{"compound": "silicon monotelluride", "space_group": "R-3m, #166", "system": "Si-site Al, 1/14 substitution", "method": "r2SCAN+rVV10", "lattice constant a [Å]": 3.853, "length of lattice vector c [Å]": 24.24, "average distance from the dopant site to its 6 nearest neighbors [Å]": 2.735, "lattice volume change on a per-atom basis [%]": 0.880}
{"compound": "vanadium iridium cobalt silicide (V2IrCoSi2)", "space_group": "Pm, #6", "method": "r2SCAN", "lattice constant a [Å]": 6.819, "unit cell dimension b [Å]": 3.919, "length of lattice vector c [Å]": 13.03}
{"compound": "wurtz-stannite Ag2CdSiS4", "system": "Ag-site vanadium, 1/8 substitution", "method": "r2SCAN", "lattice constant a [Å]": 7.601, "unit cell dimension b [Å]": 7.135, "length of lattice vector c [Å]": 6.524, "average distance from the dopant site to its 4 nearest neighbors [Å]": 2.491, "lattice volume change on a per-atom basis [%]": -0.592}
{"compound": "TaNbP2", "space_group": "Pc", "method": "r2SCAN", "lattice constant a [Å]": 4.712, "unit cell dimension b [Å]": 4.712, "length of lattice vector c [Å]": 6.173}
{"compound": "indium titanium oxide (In2Ti2O7)", "space_group": "C2/m, #12", "method": "r2SCAN", "lattice constant a [Å]": 6.499, "unit cell dimension b [Å]": 9.085, "length of lattice vector c [Å]": 5.219}
{"compound": "AlB2-type titanium diboride", "system": "Ti-site Zn, 1/8 substitution", "method": "r2SCAN", "lattice constant a [Å]": 3.020, "length of lattice vector c [Å]": 3.265, "average distance from the dopant site to its 12 nearest neighbors [Å]": 2.409, "lattice volume change on a per-atom basis [%]": 0.997}
{"compound": "Sc4AgGa2Al intermetallic", "space_group": "R-3m, #166", "method": "r2SCAN", "lattice constant a [Å]": 4.771, "length of lattice vector c [Å]": 23.45}
{"compound": "calcium iridium oxide (Ca2IrO4)", "space_group": "Cmmm, #65", "method": "r2SCAN", "lattice constant a [Å]": 6.764, "unit cell dimension b [Å]": 9.109, "length of lattice vector c [Å]": 3.243}
{"compound": "iridium germanide (IrGe4)", "space_group": "Ccce, #68", "method": "r2SCAN", "lattice constant a [Å]": 5.677, "unit cell dimension b [Å]": 10.64, "length of lattice vector c [Å]": 5.728, "volumetric mass density [g/cm3]": 9.270, "mean distance to the closest neighbouring atom [Å]": 2.536, "shortest interatomic distance [Å]": 2.536}
{"compound": "iridium bismuth selenide (IrBiSe)", "space_group": "P2_13, #198", "expt.": "a = 6.29 Å", "method": "r2SCAN", "lattice constant a [Å]": 6.345}
{"compound": "Sc2Ru4GaAl intermetallic", "space_group": "P4/mmm, #123", "method": "r2SCAN", "lattice constant a [Å]": 4.370, "length of lattice vector c [Å]": 6.183}
{"compound": "platinum indium fluoride (PtInF6)", "space_group": "C2/m, #12", "method": "r2SCAN+D3(BJ)", "lattice constant a [Å]": 5.318, "unit cell dimension b [Å]": 8.252, "length of lattice vector c [Å]": 5.298, "volumetric mass density [g/cm3]": 6.258, "mean distance to the closest neighbouring atom [Å]": 1.998, "β (conventional cell) [degrees]": 104.6}
{"compound": "YPdTl intermetallic", "space_group": "P31m, #157", "method": "r2SCAN", "lattice constant a [Å]": 7.819, "length of lattice vector c [Å]": 3.762}
{"compound": "MgZr3Ir2NiGa2", "space_group": "Amm2, #38", "method": "r2SCAN", "remark": "doubtful: the k-mesh, or the interpolation on it, may be too coarse", "lattice constant a [Å]": 3.339, "unit cell dimension b [Å]": 12.68, "length of lattice vector c [Å]": 7.266}
{"compound": "Ba2Pd6SiP", "space_group": "R-3m, #166", "method": "r2SCAN", "lattice constant a [Å]": 6.565, "length of lattice vector c [Å]": 16.54}
{"compound": "Ti4Rh5Cu intermetallic", "space_group": "P4/mmm, #123", "method": "r2SCAN", "lattice constant a [Å]": 3.129, "length of lattice vector c [Å]": 14.62}
{"compound": "1T-titanium disulphide", "space_group": "P-3m1, #164", "expt.": "a = 3.405, c = 5.687 Å (CdI2 type)", "method": "r2SCAN+rVV10", "lattice constant a [Å]": 3.411, "length of lattice vector c [Å]": 5.739}
{"compound": "V2Ru3Zn intermetallic", "space_group": "P4/mmm, #123", "system": "Ru-site Cu (next to 6 Ru and 8 V), 1/12 substitution", "method": "r2SCAN", "lattice constant a [Å]": 2.994, "length of lattice vector c [Å]": 8.915, "average distance from the dopant site to its 14 nearest neighbors [Å]": 2.757, "lattice volume change on a per-atom basis [%]": -0.402}
{"compound": "magnesium cadmium zinc selenide (MgCdZnSe3)", "space_group": "Imm2, #44", "system": "Zn-site Al, 1/5 substitution", "method": "r2SCAN", "lattice constant a [Å]": 4.193, "unit cell dimension b [Å]": 4.185, "length of lattice vector c [Å]": 17.95, "average distance from the dopant site to its 4 nearest neighbors [Å]": 2.439, "lattice volume change on a per-atom basis [%]": 1.474}
{"compound": "yttrium ruthenium zinc carbide (YRu2Zn2C)", "space_group": "P4/mmm, #123", "method": "r2SCAN", "lattice constant a [Å]": 4.072, "length of lattice vector c [Å]": 5.410}
{"compound": "thallium pentaphosphide", "space_group": "Pmc2_1, #26", "expt.": "a = 6.465, b = 6.925, c = 12.118 Å (diffraction, on the paper's own axes)", "method": "r2SCAN", "lattice constant a [Å]": 6.512, "unit cell dimension b [Å]": 7.123, "length of lattice vector c [Å]": 12.33}
{"compound": "K5PdO2Br", "space_group": "P4/mmm, #123", "method": "r2SCAN", "lattice constant a [Å]": 5.247, "length of lattice vector c [Å]": 9.145}
{"compound": "scandium monosulphide", "space_group": "P6_3/mmc, #194", "system": "Sc-site In, 1/16 substitution", "method": "r2SCAN", "lattice constant a [Å]": 3.670, "length of lattice vector c [Å]": 12.53, "average distance from the dopant site to its 6 nearest neighbors [Å]": 2.790, "lattice volume change on a per-atom basis [%]": 2.929}
{"compound": "Ca6ZnAl intermetallic", "space_group": "C2/m, #12", "method": "r2SCAN", "lattice constant a [Å]": 7.543, "unit cell dimension b [Å]": 7.543, "length of lattice vector c [Å]": 10.24}